DFT results

[hybrid DFT (HSE06)] In4Pt3Pd [Im-3m], +0.75% strain applied along the [110] axis: volume = 17.6 Å³ per atom
[r2SCAN+rVV10] SnO [Pca21]: volume = 19.0 Å³ per atom [measured: SnO (P4/nmm): volume = 18.13 Å³/atom (296 K, diffraction)]
[DFT (r2SCAN)] CoMn2Cr [Fm-3m], under biaxial strain of +0.8% in the (110) plane: volume = 13.1 Å³ per atom
[DFT (r2SCAN)] Ti4Ga3Al [Pmm2]: volume = 16.0 Å³ per atom